According to DFT-LDA, the (111) facet of vacancy-ordered double perovskite rubidium hexabromostannate (No. 225) (12.7 Å thick layer) has an ionization potential of 6.2 eV. At the DFT (PBE) level, the (10-10) facet of LaPtIn (No. 189) (13.4 Å thick layer) shows an average DOS within approximately ±0.2 eV of the Fermi level of 0.782 states/eV per atom. At the DFT (PBEsol) level, LaSi2TaO8 (No. 119) shows a heat of formation of -2.9 eV per atom. According to PET-MAD-S 1.6 (machine-learned potential), TlBiSeTe (No. 160) has a G_Hill of 15.83 GPa, an isotropic Young's modulus in the Voigt–Reuss–Hill (VRH) scheme of 40.34 GPa, a stiffness matrix element C11 of 57.34 GPa, a stiffness matrix element C12 of 17.06 GPa, a stiffness matrix element C13 of 22.20 GPa and a stiffness matrix element C33 of 35.36 GPa. According to DFT (PBE), a neutral N interstitial in B2NP (Cm) (36-atom cell) has a calculated energy gap between occupied and unoccupied states of 0.000 eV. At the WC level, the (311) facet of fcc aluminum (3.6 Å thick layer) shows an average DOS within approximately ±0.2 eV of the Fermi level of 0.637 states/eV per atom. At the PBE+D3 level, a neutral S-site vacancy (V_{S}) (site 5 of 8) in Al4GeSiS10 (No. 31) (relative to the pure elements, supercell of 32 atoms) (remark: doubtful: it includes the strain energy of another functional's geometry) shows a formation energy of 3.1 eV. According to optB88-vdW, a two-dimensional structure of Sn2ScBiSb2Te8 has an alloy formation energy referenced to the corresponding SnBiSbTe4 and SnScSbTe4 sheets of 3.018 meV per atom. At the revPBE level, a neutral W vacancy in WGeSi (I4mm) (27-atom cell, from the pure elements) (remark: doubtful: it includes the strain energy of another functional's geometry) shows a formation energy of 1.9 eV. At the DFT-LDA level, the (11-20) facet of zinc silicon nitride (No. 160) (4.6 Å thick layer) (remark: doubtful: it includes the strain energy of another functional's geometry) shows a surface energy σ of 1.9 J/m^2. According to r2SCAN meta-GGA, the (001) facet of B1 magnesium selenide (13.6 Å thick layer) has a conduction band minimum below the vacuum level of 3.1 eV. At the DFT (PBEsol) level, a neutral N-site vacancy (V_{N}) (site 2 of 6) in GaAlN2 (No. 8) (24 atoms per supercell) (remark: doubtful) shows a cell spin magnetic moment of 0.290 μB and a maximum spin magnetic moment on a single atom of 0.039 μB. According to DFT (PBEsol), the (100) surface of HfTiN (Pmn21) (6.2 Å film) has a surface energy σ of 2.7 J/m^2. According to DFT (PBEsol), the (110) facet of V2MnFe (No. 123) (8.0 Å thick layer) (remark: doubtful) has a maximum spin magnetic moment on a single atom of 0.454 μB. Measurements on LiMg2Ga (Fm-3m) find a = 6.569 Å (diffraction). According to DFT-LDA, LiMg2Ga (No. 225) has a cell parameter a of 6.513 Å. According to PET-OMAD-S (machine-learned potential), TaNbAsP (No. 44) has a heat of formation of -0.9 eV per atom. According to rVV10, a two-dimensional structure of HfZrS3Te (No. 8) (N = 3 layers) (remark: doubtful) has a work function Φ of 5.1 eV. According to DFT-LDA, Os2P2NCl (Pc) (remark: without LO-TO splitting) has an ω_max(Γ) of 572 1/cm. According to DFT (PBEsol), a neutral Hf-site vacancy (V_{Hf}) (site 1 of 3) in Hf5ZrC6 (No. 12) (24 atoms per supercell) has an average DOS within approximately ±0.4 eV of the Fermi level of 0.328 states/eV per atom. Experimentally, undoped Li3Bi (Fm-3m) has a band gap of 0.7 eV (thermal gap). At the PBEsol0 level, a neutral Li vacancy (next to 4 Bi and 4 Li) in cubic Li3Bi (Fm-3m) (32-atom cell) shows a calculated widest gap in the density of states around EF of 0.866 eV and a calculated energy gap between occupied and unoccupied states of 0.000 eV. According to WC, a Sb-on-Ge substitution (Sb_{Ge}) (next to 1 Mo, 5 Si and 4 W) in W2MoGe2Si4 (No. 8) (1 out of 6) has an average DOS within approximately ±0.4 eV of the Fermi level of 0.199 states/eV per atom. At the MACE-MPA-0+D3(BJ) (machine-learned potential) level, HfZr2TiS6O2 (No. 5) shows a heat of formation of -1.7 eV per atom. According to RPBE, the (0001) facet of NbCo3 (No. 194) (6.2 Å thick layer) has an average DOS within approximately ±0.2 eV of the Fermi level of 1.850 states/eV per atom. At the DFT (PBE) level, the (111) facet of CaF2-type nickel disilicide (6.3 Å thick layer) shows an average DOS within approximately ±0.2 eV of the Fermi level of 0.465 states/eV per atom. Measurements on GaSe (P63/mmc) find a smallest direct gap of 1.97 eV (powder, diffuse reflectance). According to r2SCAN meta-GGA, beta-GaSe (P63/mmc) has a calculated Eg^dir of 1.477 eV. According to DFT (PBEsol), CaSnGeO5 (C2/c) has an average distance d_avg from Ge to the 4 nearest atoms of 1.767 Å. At the r2SCAN meta-GGA level, a Pb-on-In substitution (Pb_{In}) (site 3 of 3) in La2CoIn8 (No. 123) (x_Pb = 6.25%) shows a cell parameter a of 4.689 Å, a unit-cell edge length c of 12.47 Å, an average of the 12 shortest interatomic distances from the doping site of 3.370 Å and a relative variation of the volume per atom of 0.675 %. According to DFT (PBEsol), the (001) facet of CoPtSi2 (No. 4) (4.7 Å thick layer) has an average nearest-neighbor distance ⟨dNN⟩ of 2.327 Å, a height difference between the highest and lowest nuclei in the film of 2.835 Å and a closest atom–atom distance of 2.291 Å. Experimentally, WN (phase not stated) has a work function of 5 eV. At the DFT (PBEsol) level, the (10-10) surface of WN (P63mc) (7.6 Å film) shows a work function Φ of 4.4 eV. At the DFT (PBEsol) level, YMn6Sn2Ge4 (No. 187) shows a net magnetization of 0.9 μB per atom. According to PBE+D3(BJ), a neutral In vacancy in LiInO2 (P4/nmm) (under +1.5% of biaxial strain in the (001) plane (on the ordered crystal's own axes), 32-atom cell) has a mean outward relaxation of the nearest neighbours around the defect of 0.275 Å and a maximum host-atom displacement of 0.288 Å. At the DFT (PBEsol) level, CuAlTi2O6 (No. 146) shows a calculated widest gap in the density of states around EF of 1.052 eV and a calculated energy gap between occupied and unoccupied states of 1.052 eV.